First-principles data

Q: What does DFT-PBE give for Li2BiNbO6 (R-3)?
A: The theoretical smallest direct gap is 1.559 eV.

Task: estimate the PBE+D3(BJ) result for a free-standing 2D crystal of monoclinic W2Mo2S7Se (Pm) (1 monolayer).
Answer: cleavage energy Ecl 0.54 J/m2

Q: What does MACE-MPA-0+D3(BJ) (machine-learned potential) give for rhombohedral GaScO3 (R-3)?
A: The formation energy per atom is -2.89 eV per atom.

Task: estimate the GLLB-SC result for a monoclinic Te5Se(100) slab (C2) (11.7 Å thick layer).
Answer: theoretical VBM–CBM gap 1.07 eV

Q: What does DFT (r2SCAN) give for a sheet of Hf4S4TeSe3 (remark: doubtful)?
A: The EA is 4.90 eV.

Q: What does HSE06@PBE give for a free-standing 2D crystal of monoclinic In6TeSSe4 (Cm) (2-layer-thick film) (remark: doubtful)?
A: The VBM depth below vacuum is 5.59 eV.

Q: What does PBE+D3(BJ) give for orthorhombic WMoSe3Te (Pmc2_1)?
A: The directional harmonic mean hole mass ⟨1/mh*⟩⁻¹ is 1.030 m₀.

Q: What does PBE+D3 give for hexagonal Sr2Li2AlSn (P6_3mc) (remark: doubtful: it includes the strain energy of another functional's geometry)?
A: The formation energy per atom is -0.37 eV per atom.

Task: estimate the rVV10 result for a neutral S_Cu center in orthorhombic copper(I) sulfate (Cu2SO4) (Fddd) (28-atom simulation cell).
Answer: total magnetization of the cell 1 μB and maximum spin magnetic moment on a single atom 0.326 μB

Task: estimate the DFT (r2SCAN) result for a (0001) slab of trigonal tin dioxide (SnO2) (P3_221) (10.6 Å thick layer) (remark: doubtful: it includes the strain energy of another functional's geometry).
Answer: surface energy γ 0.50 J/m2

Task: estimate the DFT (r2SCAN) result for orthorhombic YScAl2O6 (Imm2) (remark: doubtful: the cell and its end members may not have kept one structure).
Answer: mixing enthalpy with respect to Imma YAlO3 and Imma ScAlO3 9.873 meV per atom

Task: estimate the PBE+D3(BJ) result for a neutral F interstitial in In2AlSb3 (P3m1) (24-atom cell, from the pure elements).
Answer: E_f -3.24 eV

Task: estimate the HSE06@PBE result for CdZnS2 (P3m1).
Answer: theoretical VBM–CBM gap 2.35 eV

Task: estimate the DFT (r2SCAN) result for a phase III potassium nitrate(11-20) slab (5.5 Å thick layer).
Answer: EA 2.54 eV

Q: What does HSE06@PBE give for the (010) surface of M-type LuTaO4 (C2/c) (16.3 Å film)?
A: The EA is 3.01 eV.

Q: What does DFT (r2SCAN) give for hexagonal BaSrMn2O6 (P-6m2) (remark: not the ground state; doubtful: it includes the strain energy of another functional's geometry)?
A: The mixing enthalpy with respect to P63/mmc BaMnO3 and P63/mmc SrMnO3 is 12.99 meV per atom.

Task: estimate the DFT-PBEsol result for a Bi_Pb center (8-fold site) in alpha-lead orthovanadate (sublattice concentration 1/6).
Answer: total magnetization of the cell 0.999 μB and maximum spin magnetic moment on a single atom 0.238 μB

Task: estimate the vdW-DF-cx result for a W_V center in half-Heusler VCoSb (sublattice concentration 1/8).
Answer: density of states within about 0.4 eV of the Fermi energy 0.993 states/eV per atom, spin polarization around the Fermi energy 84.63 %, total magnetization of the cell 8.997 μB and maximum spin magnetic moment on a single atom 1.570 μB

Task: estimate the DFT-PBE result for a layered hexagonal aluminum nitride(0001) slab (P6_3/mmc) (14.6 Å thick layer).
Answer: EA 2.01 eV
Experimentally, AlN (phase not stated) has an electron affinity of 1.9 eV (clean surface, approximate).

Task: estimate the LAK result for a free-standing 2D crystal of Bi4Te3S3.
Answer: VBM depth below vacuum 5.68 eV

Q: What does DFT (r2SCAN) give for a rhombohedral PdIr(10-11) slab (R-3m) (9.4 Å thick layer) (remark: doubtful: it includes the strain energy of another functional's geometry)?
A: The surface energy γ is 2.10 J/m2.

Task: estimate the DFT-PBE result for an Al_Ge center (site 1 of 3) in monoclinic GeSi3 (Pm) (sublattice concentration 1/6).
Answer: theoretical widest DOS gap near the Fermi level EF 0.371 eV and theoretical HOMO-LUMO gap 0.000 eV

Q: What does MEAM (force field) give for epsilon-iron?
A: The V/N is 11.4 Å³ per atom.
Experiment gives Fe (Im-3m) a volume of 11.84 Å³/atom (diffraction).

Task: estimate the revPBE result for Cd2HfSnO6 (Cm).
Answer: formation energy per atom -1.75 eV per atom

Q: What does DFT-PBEsol give for orthorhombic WPtNi (Imm2)?
A: The a-axis lattice constant is 2.714 angstrom, the cell length b is 3.761 angstrom, the lattice parameter c is 7.988 angstrom, the volumetric mass density is 17.82 g/cc, the nearest-neighbor distance averaged over all atoms is 2.625 angstrom and the shortest interatomic distance d_min is 2.617 angstrom.

Task: estimate the DFT-PBE result for a (101) slab of tetragonal thallium monoselenide (TlSe) (I4/mcm) (10.3 Å thick layer) (remark: doubtful: it includes the strain energy of another functional's geometry).
Answer: surface energy γ 0.25 J/m2

Q: What does DFT-PBE give for monoclinic silver aluminate (AgAlO2) (C2/m)?
A: The theoretical VBM–CBM gap is 0.97 eV.
When AgAlO2 (Pna21) is measured, the band gap is 2.8 eV (powder).

Task: estimate the DFT-PBEsol result for rhombohedral Sc4Al3N7 (R-3m).
Answer: formation energy per atom -1.72 eV per atom

Task: estimate the PET-OMat-S (machine-learned potential) result for cubic Al3BP4 (P-43m).
Answer: V/N 18.3 Å³ per atom

Q: What does PBE+D3 give for a free-standing 2D crystal of monoclinic Bi3SbTe6 (Pm) (1 monolayer)?
A: The EA is 4.28 eV.

Task: estimate the r2SCAN+rVV10 result for Si substituting for P (4-fold site) in γ-P3N5 (Imm2) (1 in 12) (remark: doubtful: it includes the strain energy of another functional's geometry).
Answer: substitutional energy 0.63 eV

Task: estimate the DFT-PBEsol result for Al5In3O12 (P1) (remark: doubtful).
Answer: directional harmonic mean hole mass ⟨1/mh*⟩⁻¹ 4.802 m₀